bismuth niobium sulfide (BiNb₆S₈) (P3̄) by r²SCAN+rVV10 -> calculated bandgap energy 0.00 eV
S₂I₂ (C2) by HSE06 -> calculated bandgap energy 2.20 eV
chalcostibite CuSbS₂ by HSE06 -> calculated bandgap energy 1.64 eV [experiment: optical gap = 1.4 eV (taken as an indirect edge, at an unstated temperature, by diffuse reflectance, on a powder)]
Ca₃SrBr₄F₄ (P4mm) by DD-r²SCANH with spin-orbit coupling -> calculated bandgap energy 7.93 eV
Ca₂H₃I (P3̄m1), start: r²SCAN by GW (G₀W₀@r²SCAN) -> calculated bandgap energy 3.42 eV
cesium lithium molybdenum oxide (CsLiMoO₄) (Cm) by DD-r²SCANH with spin-orbit coupling -> calculated bandgap energy 8.38 eV [experiment: CsLiMoO4 (F-43m): optical gap = 4.2 eV (single crystal, optical absorption edge)]
CsNbMoO6 (Ima2) by DD-r²SCANH with spin-orbit coupling -> calculated bandgap energy 4.55 eV
intermetallic Li₃WAl₄ (Im3̄m) by r2SCAN -> calculated bandgap energy 0.00 eV
Ba₃Ge₂SiO₉ (C2/c) by r²SCAN+rVV10 -> calculated bandgap energy 4.42 eV
K₂TiO₆H₆ (R3̄) by r2SCAN -> calculated bandgap energy 4.01 eV
intermetallic Pt₃Al₄ (P4/mmm) by r2SCAN -> calculated bandgap energy 0.00 eV
Ga₃PTe₃ (C222₁) by r2SCAN -> calculated bandgap energy 0.82 eV
DyOCl (R3̄m) by HSE06 (remark: 4f levels left out) -> calculated bandgap energy 5.80 eV [experiment: DyOCl (tetragonal PbFCl-type, P4/nmm): optical gap = 5.72 eV (powder, diffuse reflectance spectroscopy)]
α-TeO₂ by an optimally tuned hybrid with spin-orbit coupling -> calculated bandgap energy 4.49 eV [experiment: optical gap = 3.75 eV (α)]
TaLiOF₄ (P4/n) by r2SCAN -> calculated bandgap energy 5.35 eV
palladium telluride (PdTe₅) (P4/mmm) by PBEsol -> calculated bandgap energy 0.00 eV